First-principles data

Task: estimate the PBEsol result for AgNiSn₂ in No. 164.
Answer: atomic volume 19.5 Å³/atom

Task: estimate the PBE result for CsCl-type MgAu.
Answer: atomic volume 18.1 Å³/atom
Experimentally, it has a volume of 17.48 Å³/atom (diffraction).

Task: estimate the r2SCAN result for MgCd₂Zn₃O₆ in No. 8 (+2.4% biaxial strain in the (100) plane).
Answer: atomic volume 13.5 Å³/atom

Task: estimate the Stillinger-Weber (force field) result for Cd3ZnSe2Te2 in Cm (-3% uniaxial strain along [001]).
Answer: atomic volume 28.9 Å³/atom

Q: What does TPSS give for vacancy-ordered double perovskite Rb₂TeCl₆ in No. 225?
A: The atomic volume is 33.9 Å³/atom.
Measurements on Rb2TeCl6 (Fm-3m) find a volume of 29.66 Å³/atom (diffraction).

Task: estimate the MACE-MPA-0 (machine-learned potential) result for Cs2LiAlI6 in P4/mmm.
Answer: atomic volume 41.9 Å³/atom

Task: estimate the PBEsol result for Ge₆SiC₅ in No. 8.
Answer: atomic volume 13.2 Å³/atom

Task: estimate the PBE result for Ba₄PbSn₅O₁₅ in No. 123.
Answer: atomic volume 14.4 Å³/atom

Q: What does PBEsol give for LiSbSe2 in I41/amd (-1.5% biaxial strain in the (100) plane)?
A: The atomic volume is 21.8 Å³/atom.

Q: What does PBE give for HfTi₃S₄O₄ in No. 65?
A: The atomic volume is 15.1 Å³/atom.

Task: estimate the r2SCAN result for NbP in No. 109 (+1.6% uniaxial strain along [110]).
Answer: atomic volume 16.1 Å³/atom

Q: What does PBEsol give for Pb3Cd2Se5 in C2/m (-2% biaxial strain in the (001) plane)?
A: The atomic volume is 25.2 Å³/atom.

Task: estimate the PBE+D3(BJ) result for SnGeS₃Se in No. 156.
Answer: atomic volume 21.6 Å³/atom

Q: What does rSCAN give for GaBP₂ in No. 160 (-0.5% uniaxial strain along [0001])?
A: The atomic volume is 16.0 Å³/atom.

Q: What does PET-OMat-S (machine-learned potential) give for α-WC (-0.5% biaxial strain in the (0001) plane)?
A: The atomic volume is 10.5 Å³/atom.
Experiment gives unstrained WC (P-6m2) a volume of 10.38 Å³/atom (300 K, diffraction).

Task: estimate the PBE result for Ce3HfO8 in P4/mmm.
Answer: atomic volume 12.9 Å³/atom